DFT results

Fe7InCN [P4/nmm] | HSE | calculated band gap 0.0 eV
Zn3Hg2S4Se [I-4m2] | r²SCANh | calculated band gap 1.2 eV
InGaSSe [R3m] | HSE06+D3 | calculated band gap 1.6 eV
Y2FeCoGe4 [P1] | HSE | calculated band gap 0.0 eV
WAu4 [I4/m] | LDA | calculated band gap 0.0 eV
CuGaTeS [Cc], biaxially strained by -1% in the (001) plane | GLLB-SC | calculated band gap 1.5 eV
VAgCd2 [P4/mmm] | TM | calculated band gap 0.0 eV
LaPdSn2 [Cmcm] | HSE12+SOC | calculated band gap 0.0 eV
Fe2Ir2Co2GaSi [P-4m2] | GGA-PBEsol | calculated band gap 0.0 eV
C3H5N3O4 [Cc] | mBJ | calculated band gap 4.9 eV
GaBiTa2O8 [Cm] | TASK | calculated band gap 3.7 eV
V3S4Se2 [P3m1] | LDA | calculated band gap 0.0 eV
chromium monosilicide [P2_1/c], -3% [100] uniaxial strain, lateral dimensions fixed | LDA | calculated band gap 0.0 eV; vs experimental value: unstrained CrSi (P213): band gap = 0 eV (metallic, no gap)
Lu2C [R-3m], lattice parameters set to Y2C values | r²SCAN | calculated band gap 0.0 eV
MgZnCo4S8 [F-43m], biaxially strained by -1% in the (111) plane | evGW@r²SCAN (remark: doubtful: the k-points may have missed a band edge, or a crossing of bands) | calculated band gap 1.7 eV
CsAsS3 [Immm] | GGA-PBEsol | calculated band gap 1.2 eV
Mg2Cd2S3Se [P4/mmm] | r²SCAN | calculated band gap 0.4 eV
X2 phase yttrium monosilicate | r²SCANh | calculated band gap 6.3 eV; vs experimental value: optical gap = 6.69 eV (8 K)
rocksalt calcia [Fm-3m], +2.4% [110] uniaxial strain, lateral dimensions fixed | LDA | calculated band gap 3.4 eV; vs experimental value: unstrained CaO (rock-salt, Fm-3m): band gap = 7.09 eV
GaIn3AlN5 [R3m] | GGA-PBEsol (remark: doubtful: the gap is so narrow that the bands may be crossed or inverted) | calculated band gap 0.1 eV
GaSiO3 [P-31m], +2.25% shear, axes [1-100] and [0001] | HSE | calculated band gap 5.4 eV
Ca2PdH4 [I4/mmm] | GGA-PBEsol | calculated band gap 0.4 eV
MoIr3 [P63/mmc] | r²SCAN+rVV10 | calculated band gap 0.0 eV
Fe2PtCoNi4 [P4/mmm] | HISS | calculated band gap 0.0 eV